DFT results

## wurtzite MgS (P63mc)
r²SCAN results
magnetic moment: 0.00 μB/atom

## Nb2Co2GaSb (P-4m2)
r²SCAN results
volume: 16.4 Å³/atom

## K2ScIO6 (Fm-3m, #225)
PBE results
volume: 13.2 Å³/atom

## PbBr2 (P-3m1, #164)
HSEsol results
calculated least direct gap: 3.44 eV
density: 5.54 g/cm³
experiment: PbBr2 (Pnma): optical gap = 3.97 eV (8 K, polarized reflectance), density = 6.676 g/cm³ (273 K)

## CaBeSiO4 (P1, #1)
evGW0 from r2SCAN results
least direct gap by evGW0: 8.93 eV

## CrFe2As (Cmcm, #63), double counting: fixed, kelvin: 600
PBEsol+DMFT at 600 K with a fixed double counting results
magnetic ions' share of the states at the poorer edge of the gap by DMFT, taken as 0 if there is no gap or a wide band sets it: 0.0 %

## KCN (R3m, #160)
r²SCAN results
density: 1.87 g/cm³
energy above competing phases: 150 meV/atom
cohesive energy: 4.77 eV/atom
experiment: KCN (cubic, Fm-3m): density = 1.56 g/cm³ (298 K)

## HgAu2(CN)4 (C2/m, #12)
r2SCAN+rVV10 results
density: 6.09 g/cm³
energy above competing phases: 521 meV/atom
cohesive energy: 4.81 eV/atom

## KMgPO4·H2O (Pmn21)
r²SCAN results
magnetic moment: 0.00 μB/atom

## Mn3Rh4Sb (R-3m, #166)
r2SCAN+rVV10 results
formation energy: -0.54 eV/atom

## DyPt2Si (Pnma)
PBE results
remark: 4f moments left out
magnetic moment: 0.00 μB/atom

## Rb3Mn6As5 (P4mm, #99)
r2SCAN+rVV10 results
largest atomic moment: 3.97 μB
magnetisation: 0.00 T
size of the spin polarisation at Fermi level: 0.0 %
lead of parallel spins over the best other order: -321.3 meV per magnetic atom